Simulation summary

We ran MACE-MPA-0 (machine-learned potential) on 2H-copper indium oxide (under biaxial strain of -1.2% in the (0001) plane) and found that its lowest optical phonon at the zone centre (negative if imaginary) is 32.30 cm⁻¹.
When Sr2RuSnO6 (I4/m, No. 87) (under biaxial strain of -1.6% in the (001) plane) is calculated with DFT (PBEsol), the lattice constant a is 5.497 Å, the lattice constant c is 8.219 Å, the density is 6.566 g/cm³, the mean distance to the nearest neighbour is 2.096 Å, the shortest distance from Sn to its first shell of neighbours is 2.026 Å and the longest distance from Sn to its first shell of neighbours is 2.098 Å.
In experiments on Al (Fm-3m), the bulk modulus is 70 GPa (approximate). We ran DFT (PBE) on dhcp Al (P63/mmc) (started as P63/mmc) and found that its bulk modulus is 77 GPa.
We ran PBE+D3(BJ) on 2H-tungsten(IV) selenide (P63/mmc, No. 194) (under biaxial strain of -1% in the (0001) plane) and found that its strain normal to the (0001) plane is 0.392 %.
When Mg5ZnO6 (Amm2, No. 38) is calculated with HSE06 hybrid DFT, the theoretical band gap is 3.9 eV.
We ran CHGNet 0.3.0 (machine-learned potential) on stannite copper zinc tin sulphide (under biaxial strain of +1.6% in the (001) plane) and found that its energy relative to the unstrained cell is 1.005 meV/atom and its mean in-plane stress, positive in tension is 0.466 GPa.
We ran HSE06@PBE on Zn2HfSnO6 (R3, No. 146) and found that its theoretical smallest direct gap is 4.567 eV.
When Ge2Zn3As2O2 (I4/mmm, No. 139) is calculated with revPBE, the theoretical band gap is 0.0 eV.
When ThB12 (thorium dodecaboride) (Fm-3m, No. 225) (under 5 GPa) is calculated with DFT (PBEsol), the density of states within about 0.4 eV of the Fermi level is 0.127 states/eV per atom.
When Ca2H2ClBr (P4mm, No. 99) (under biaxial strain of -1% in the (001) plane) is calculated with PET-MAD-S 1.6+D3(BJ) (machine-learned potential), the energy relative to the unstrained cell is 0.724 meV/atom and the mean in-plane stress, positive in tension is -0.662 GPa.
We ran PBE+U on Sr2Ca2Fe9O17 (C2, No. 5) and found that its largest spin moment on one atom is 4.290 μB.
We ran HSE06@PBE on ordered Cd0.5Zn0.5Ga2O4 (F-43m, No. 216) (uniaxially strained by +1.2% along [110]) and found that its theoretical band gap is 3.5 eV.
When KCaPbNbO6 (F-43m, No. 216) is calculated with DFT (PBEsol), the mean electron mass is 0.29 electron masses.
When Ni2GaAs (Pmc21, No. 26) is calculated with DFT (PBE), the lattice constant a is 3.567 Å, the lattice constant b is 5.793 Å, the lattice constant c is 5.357 Å, the density is 7.860 g/cm³, the mean distance to the nearest neighbour is 2.362 Å and the shortest distance from Ga to its first shell of neighbours is 2.396 Å.
We ran DFT (PBEsol) on Mg2ScGa3O8 (R-3m) (remark: doubtful) and found that its hole mass (harmonic mean over directions) is 1.972 m_e.
When a two-dimensional structure of MoReSe4 is calculated with DFT-LDA, the work function is 4.6 eV.
We ran DFT-LDA on Ti2IrPtSi4 (Pm, No. 6) (under biaxial strain of +1.5% in the (100) plane) and found that its lattice constant a is 4.983 Å, its lattice constant b is 3.988 Å, its lattice constant c is 5.664 Å, its density is 8.787 g/cm³, its mean distance to the nearest neighbour is 2.508 Å and its shortest distance from Ti to its first shell of neighbours is 2.572 Å.
We ran r2SCAN meta-GGA on Mg2Sn2As3 (R3m) (-3% biaxial strain in the (10-10) plane) and found that its density of states within about 0.2 eV of the Fermi level is 0.267 states/eV per atom.
When ZnTiCl6 (R-3, No. 148) is calculated with DFT (PBEsol), the hole mass (harmonic mean over directions) is 1.006 m_e.
When TiTaRuCo (P4mm, No. 99) is calculated with DFT-LDA (remark: doubtful), the energy of formation is -0.4 eV per atom.
When TiVO4 (I-4m2) (on the lattice of TiNbO4) is calculated with DFT (PBEsol), the net moment is 0.2 μB per atom.
In experiments on unstrained CeTe (Fm-3m), the ordered moment is 0.3 μB (for Ce). When B1 cerium monotelluride (under biaxial strain of -1.5% in the (001) plane) is calculated with DFT (PBEsol), the density of states within about 0.2 eV of the Fermi level is 3.588 states/eV per atom, the mean Fermi velocity is 1.042 10⁵ m/s, the spin polarisation near the Fermi level is 69.96 %, the largest spin moment on one atom is 0.690 μB, the energy relative to the unstrained cell is 7.571 meV/atom and the mean in-plane stress, positive in tension is -2.904 GPa.
We ran DFT (PBE) on PtPdSi2 (Pmn21) and found that its lattice constant a is 3.563 Å, its lattice constant b is 5.626 Å, its lattice constant c is 6.072 Å, its density is 9.761 g/cm³ and its mean distance to the nearest neighbour is 2.445 Å.
When LuSi2TaO8 (I-4, No. 82) (under biaxial strain of +1.2% in the (001) plane) is calculated with DFT (PBE) (remark: doubtful: the k-points may have missed a band edge, or a crossing of bands), the mean electron mass is 4.98 electron masses.